Computed values

crystal	symmetry	method	atomic volume [Å³ per atom]	observed
Cs4ZnHgCl8	Pm	PET-OMat-S (machine-learned potential)	38.9	-
InF3	R-3m, No. 166	PET-MAD-S 1.6 (machine-learned potential)	17.6	InF3 (R-3c): volume = 15.19 Å³/atom (diffraction)
AsGaSe2Te	Cm, No. 8	PET-OMat-S+D3(BJ) (machine-learned potential)	23.5	-
Ta2V2CN3	Fmm2	PBEsol	9.7	-
TiTaN2	P-3m1, No. 164	PBE	10.4	-
TiSi2O6	C2	PET-OMAD-S (machine-learned potential)	14.9	-
AlGaO3	R-3, No. 148	PBEsol	9.1	-
WS2	P63/mmc	vdW-DF	19.9	volume = 17.68 Å³/atom (diffraction)
K3NaTe2O6	P-3, No. 147	PBEsol	18.1	-
Sn2Ge5Si	Pm, No. 6	GFN1-xTB (tight binding)	25.4	-
Nb2Mo2Se3S3	Pm, No. 6	r2SCAN	18.7	-
Al2Ga4P3As3	P1, No. 1	r2SCAN	21.5	-
c-Si	-	PBE	20.4	volume = 20.02 Å³/atom (298 K, diffraction)
HfZrSi4	Pmma, No. 51	PET-MAD-S 1.6 (machine-learned potential)	16.4	-
fluorite-type MgF2	Fm-3m	PET-MAD-S 1.6 (machine-learned potential)	9.9	MgF2 (P42/mnm): volume = 10.73 Å³/atom (diffraction)
GaAlS3	Cm, No. 8	PET-MAD-S 1.6 (machine-learned potential)	19.1	-
TaW2	Fmmm	EAM (force field)	16.4	-
cubic CoGe	-	PBEsol	12.0	-
BiSb3SeTe5	P1, No. 1	PET-OMAD-S+D3(BJ) (machine-learned potential)	29.2	-
In2CS	R3m	PBE	21.6	-
ScGaAlN3	P3m1, No. 156	MACE-MPA-0+D3(BJ) (machine-learned potential)	12.0	-
Cu2O	Pn-3m	r2SCAN	12.9	volume = 12.96 Å³/atom (diffraction)
YPb3	Pm-3m, No. 221	r2SCAN	28.7	volume = 27.89 Å³/atom (diffraction)
cubic ScN	-	PBEsol	11.1	volume = 11.46 Å³/atom (diffraction)
WMoSi4	C2/m	PBEsol	13.3	-
MoSSe	P3m1, No. 156	PBE+D3(BJ)	18.4	-
γ-P3N5	-	SevenNet-0 (machine-learned potential)	9.5	volume = 9.25 Å³/atom (diffraction)
Mg4ZnO5	Immm, No. 71	PBE	9.7	-
InS	P63/mmc	PET-MAD-S 1.6+D3(BJ) (machine-learned potential)	26.4	InS (Pnnm): volume = 23.29 Å³/atom (diffraction)
TaNbC	P3m1, No. 156	PET-OMat-S (machine-learned potential)	14.1	-
M-type LuTaO4	-	PBE	11.8	LuTaO4 (P2/c): volume = 11.92 Å³/atom (diffraction)
CsNa2BO3	Pmmn, No. 59	PBE	15.0	volume = 14.52 Å³/atom (diffraction)